Computed values

C16 NiZr2 in I4/mcm by r²SCAN0 → formation energy -0.21 eV per atom; vs experimental value: formation enthalpy = -93.5 kJ/mol (by direct synthesis calorimetry)
lithium perchlorate in Pnma by BLYP → formation energy -0.44 eV per atom; vs experimental value: formation enthalpy = -380 kJ/mol (at 298 K, by solution calorimetry)
fluorite-type CoSi2 in Fm-3m by LDA → lattice constant a 5.274 Å; vs experimental value: a = 5.35 Å (C1)
sodium ferrite in Pna21 by r²SCAN0 (remark: in its own antiferromagnetic order) → magnetic moment 0.00 μB per atom; vs experimental value: NaFeO2 (R-3m): saturation moment per atom = 1.25 μB (in a saturating field, pulsed-field magnetization to 25 T)
Yb3K6P5S20 in C2/c by PBE → calculated band gap 0.00 eV
rutile tin dioxide by r2SCAN → volume 12.1 Å³ per atom; vs experimental value: volume = 11.92 Å³/atom (diffraction)
vacancy-ordered double perovskite Cs2TeBr6 in Fm-3m by LDA → volume 32.8 Å³ per atom; vs experimental value: volume = 35.71 Å³/atom (diffraction)
ytterbium hexaboride in Pm-3m by r2SCAN → lattice constant a 4.106 Å; vs experimental value: a = 4.14 Å (cubic)